sX-LDA gives the thallium nickel fluoride TlNiF3 (Pm-3m, cubic) (on the lattice of TlPdF3) a largest spin moment on one atom of 1.893 μB.

BEEF-vdW predicts that Pb2MnWO6 (lead manganese tungstate) (C2/m, monoclinic) (spins parallel) has a largest spin moment on one atom of 4.422 μB.

r²SCAN+D3(BJ) gives the niobium vanadium iodide NbVI6 (P-31m, trigonal) (+1.5% uniaxial strain along [11-20], other dimensions held) a largest spin moment on one atom of 2.468 μB, an energy relative to the unstrained cell of 0.428 meV/atom and a uniaxial stress, positive in tension of 0.333 GPa.

PBEsol predicts that BaReF6 (R-3) has a largest spin moment on one atom of 2.347 μB.

PBEsol+SOC predicts that LiNbCoAl intermetallic (P42/mmc, tetragonal) has a largest spin moment on one atom of 0.611 μB and a largest orbital moment on one atom, in size of 0.025 μB.

PBEsol+U predicts that the copper manganese oxide CuMnO2 (P-1, triclinic) (-0.5% uniaxial strain along [100]) has a largest spin moment on one atom of 3.800 μB. In the lab, unstrained CuMnO2 (triclinic low-temperature crednerite (C-1 setting), P-1) shows an ordered moment of 3.03 μB (for Mn, 4 K, neutron powder diffraction).

TPSS gives the thallium nickel indium fluoride TlNiInF6 (P312, trigonal) a largest spin moment on one atom of 1.704 μB.

PBEsol predicts that CoGeF4 (C2/c) has a largest spin moment on one atom of 2.584 μB.